DFT results

[DFT (PBEsol)] Ti2SrPbO6 in P4mm, uniaxial strain ∥ [110]: -3% (remark: doubtful): electron effective mass m* = 0.63 m_e
[DFT (PBE)] FeB-type TiSi, uniaxial strain ∥ [010]: -1.5%: cell volume per atom = 15 A^3/atom
[PBE0] Zn2SeTe in P-4m2, +1% biaxial strain in the (100) plane, other dimensions held: computed electronic band gap = 2.5 eV [measured: unstrained ZnSe0.5Te0.5 (alloy, F-43m): band gap = 2.3 eV]
[PBE+D3(BJ)] MoW3S2Se6 in Pm, uniaxial strain ∥ [010]: +3%: lattice constant a = 5.584 angstrom, cell length b = 3.342 angstrom, c-axis lattice parameter = 12.57 angstrom, ρ = 8.394 g/cm^3, average nearest-neighbor distance ⟨dNN⟩ = 2.466 angstrom, shortest center-to-vertex distance in the Mo coordination polyhedron = 2.402 angstrom
[PBE+D3(BJ)] AgLiF4 in P21/c, uniaxial strain ∥ [100]: +1.5% (remark: doubtful): hole eff. mass (directional harmonic avg.) = 5.072 m_e
[DFT (PBE)] FeRuSc2O6 in R3: net magnetic moment μ = 0.4 μB per atom
[DFT (PBE)] GaTlMg10 in C2, (001) in-plane biaxial strain of -3%: longest Ga–neighbour distance in the first coordination sphere = 3.239 angstrom, out-of-plane strain normal to (001) = 3.915 %
[r2SCAN meta-GGA] CrCaBO4 in Ccc2: largest local magnetic moment (spin contribution) = 2.840 μB
[PBE0@PBE] HfBa4O6 in R-3c, lattice parameters set to Sr4HfO6 values: computed electronic band gap = 5.4 eV
[rev-vdW-DF2] bcc Cu: cell volume per atom = 12 A^3/atom [measured: Cu (Fm-3m): volume = 11.81 Å³/atom (diffraction)]
[DFT-LDA] AlInO3 in Pm-3m: near-Fermi-level density of states (DOS, window half-width ≈ 0.2 eV) = 0.258 states/eV per atom
[r2SCAN meta-GGA] γ-CuI, (111) in-plane biaxial strain of -0.75%: electron effective mass m* = 0.18 m_e [measured: unstrained CuI (γ, zincblende, F-43m): electron mass = 0.3 m_e]